Calculations on Hf4AuGeC2 (P-6m2) with HSE06 yield a volume per atom of 16 Å3/atom.
With PET-OMat-S (machine-learned potential), we obtain for Sn5STe4 (R-3m) a volume per atom of 31 Å3/atom.
Calculations on CaLaGaSn (Amm2) with PET-OMat-S (machine-learned potential) yield a volume per atom of 30 Å3/atom.
With MACE-MPA-0 (machine-learned potential), we obtain for TaMoC2 (P-6m2) a volume per atom of 11 Å3/atom.
With PBEsol, we obtain for Hg3Zn2S5 (I-4m2) a volume per atom of 23 Å3/atom.
Calculations on Ti3SiO (Cmcm) with HSE06 yield a volume per atom of 13 Å3/atom.
Calculations on Nb11Ru (Immm) (uniaxial strain ε = +1.5% along [010]) with PBEsol yield a volume per atom of 17 Å3/atom.
Calculations on hexagonal dicobalt germanide (P6_3/mmc) with PBEsol yield a volume per atom of 11 Å3/atom.
With PBEsol, we obtain for Ti5Cu3 (P4/mmm) a volume per atom of 15 Å3/atom.
With PBEsol, we obtain for LaCuPO (R-3m) a volume per atom of 17 Å3/atom.
With PET-OMAD-S (machine-learned potential), we obtain for In4Al2P5As (P3m1) a volume per atom of 24 Å3/atom.
Experimentally, Al2O3 (R-3c) has a volume of 8.49 Å³/atom (298 K, diffraction). Calculations on Rh2O3(II)-type aluminum(III) oxide with PBEsol yield a volume per atom of 8 Å3/atom.
With HSE06, we obtain for Ru7Pb3 (C2/m) a volume per atom of 16 Å3/atom.
Calculations on AlMo5 (Cmmm) (biaxial ε_∥ = +0.75%, (010) plane) with HSEsol yield a volume per atom of 15 Å3/atom.
Calculations on Li2GeTe3 (Imm2) with SCAN0 yield a volume per atom of 30 Å3/atom.
With TM, we obtain for NbW2Al6 (C222) (under 6 GPa) a volume per atom of 15 Å3/atom.
Calculations on VTaS4 (P2_12_12) with PBEsol yield a volume per atom of 17 Å3/atom.
With PET-OMat-S (machine-learned potential), we obtain for Ta5Mn4Ni (P4/mmm) (at 12 GPa) a volume per atom of 14 Å3/atom.
Calculations on FeIrAs (P-62m) with TM yield a volume per atom of 14 Å3/atom.
Calculations on TiRu6Si5 (Cmmm) (uniaxial strain ε = -0.5% along [010]) with r2SCAN yield a volume per atom of 13 Å3/atom.
Calculations on MoMnRuZn (F-43m) with PBEsol yield a volume per atom of 13 Å3/atom.
With PET-OMAD-S (machine-learned potential), we obtain for Ga6AlN2As5 (Cm) (uniaxial strain ε = -1.2% along [010]) a volume per atom of 19 Å3/atom.
Measurements on Ba2P2O7 (Pnma) find a volume of 16.33 Å³/atom (298 K, diffraction). Calculations on Ba2P2O7 (C2/m) with MACE-MPA-0 (machine-learned potential) yield a volume per atom of 17 Å3/atom.
Calculations on C2H6ISb (Pbca) with rVV10 yield a volume per atom of 15 Å3/atom.
Calculations on Sr2HfSe4 (P2_1/m) with PBEsol yield a volume per atom of 29 Å3/atom.
Calculations on MgCd3Zn2Te6 (Cm) with HSE06 yield a volume per atom of 33 Å3/atom.
With N12, we obtain for PdAu2Al4 (R-3m) a volume per atom of 17 Å3/atom.
With vdW-DF3-opt1, we obtain for C4Cl6 (C2/m) a volume per atom of 23 Å3/atom.
Calculations on Cu10AlIn (P-62m) (-2% biaxial strain in the (0001) plane) with PBEsol yield a volume per atom of 12 Å3/atom.
Calculations on Sc5SeS4 (Immm) (uniaxial strain ε = -1% along [100]) with HSEsol yield a volume per atom of 17 Å3/atom.
Calculations on NbVSe5 (P4/nmm) with r2SCAN yield a volume per atom of 29 Å3/atom.
Calculations on Y4STe5 (C2/m) with HSE06 yield a volume per atom of 33 Å3/atom.